First-principles data

[PBEsol] Mn2As in P4/nmm, at the lattice parameters of Mn2Sb: net moment = 1.77 μB/atom
[r2SCAN] VPbO2 in R-3m, uniaxially strained by +2% along [1-100]: net moment = 0.46 μB/atom
[HSE06] MnCoGa in I4mm: net moment = 1.81 μB/atom
[PBEsol] RuCo2Ni2 in R-3m, (0001) biaxial strain, ε = +1.6%: net moment = 0.85 μB/atom
[HSE06] Co4Ga3Ge in P4/mmm, uniaxially strained by +0.5% along [110]: net moment = 0.43 μB/atom
[PBEsol] LiFeF4 in I-4: net moment = 0.83 μB/atom
[r2SCAN] MgBeCu2F8 in P-1: net moment = 0.17 μB/atom
[rVV10] MnPtO4 in P-1: net moment = 0.00 μB/atom
[r2SCAN] Fe2Ni3Au in P4/mmm (remark: doubtful: it relaxed to a cell whose proportions differ from the given one's by over 8%): net moment = 1.38 μB/atom
[TM] MnPd5 in P-62m (remark: not the ground state): net moment = 0.90 μB/atom
[HSE12s] Pt7Ni2 in P-31m, +0.8% biaxial strain in the (11-20) plane: net moment = 0.62 μB/atom
[HSE06] Y2Co2In in Immm, at the lattice parameters of Y2Ir2In: net moment = 0.54 μB/atom
[MVS] L12 FePt3, (001) biaxial strain, ε = -0.8% (remark: not the ground state): net moment = 1.27 μB/atom; vs measured: unstrained FePt3 (disordered fcc, Fm-3m): saturation moment per atom 1 μB (disordered by cold working, low temperature)
[HSE06] Ti2MnVPt4 in Cmmm: net moment = 0.85 μB/atom
[HISS] ZnCrF6 in R-3, +2.4% uniaxial strain along [0001], other dimensions held: net moment = 0.25 μB/atom
[PBEsol0] LiFeF6 in R-3, shear strain of +5.4% between the [0001] and [11-20] directions: net moment = 0.38 μB/atom
[r2SCAN+rVV10] Ca2Co3Au in R-3m, -1% biaxial strain in the (10-10) plane: net moment = 0.65 μB/atom
[LDA] CaCo3SnGe in P-6m2, on the lattice of CaRh3SnGe (remark: doubtful): net moment = 0.00 μB/atom
[HSE06] Ba2TiMnSe6 in P-3m1, +1.5% biaxial strain in the (0001) plane (remark: not the ground state): net moment = 0.30 μB/atom
[vdW-DF-cx+SOC] MnNi7 in Fm-3m: net moment = 0.97 μB/atom
[r2SCAN+D3(BJ)] ScVO2Br2 in Pmm2: net moment = 0.33 μB/atom
[v2-sregTM] Sr2CoZnO2Se2 in P3m1, uniaxially strained by -0.5% along [11-20] (remark: not the ground state): net moment = 0.37 μB/atom
[vdW-DF2] NiPt2Co in P4/mmm: net moment = 0.86 μB/atom
[HSE06] AsCrF6 in R-3: net moment = 0.38 μB/atom
[r2SCAN] La2InFeO6 in R-3 (remark: not the ground state): net moment = 0.50 μB/atom
[LDA] CrSb2 in I4/mcm: net moment = 0.70 μB/atom; vs measured: saturation moment per atom 0.4 μB (saturation moment)
[SCAN+rVV10] VSnS3Se in P3m1: net moment = 0.17 μB/atom
[r2SCAN] Mn3FeAl4 in P4/mmm, (110) biaxial strain, ε = -1.5% (remark: doubtful: it relaxed to a cell whose proportions differ from the given one's by over 8%): net moment = 1.09 μB/atom
[LDA+SOC] VAl2F4 in I4/mmm: net moment = 0.32 μB/atom
[r2SCAN] ordered NiZr0.5Ti0.5O3 in R3: net moment = 0.40 μB/atom
[LDA] ErCu4Zn in F-43m, on the lattice of ScCu4Zn: net moment = 0.44 μB/atom
[r2SCAN] TaMnRu2 in P4/mmm: net moment = 1.00 μB/atom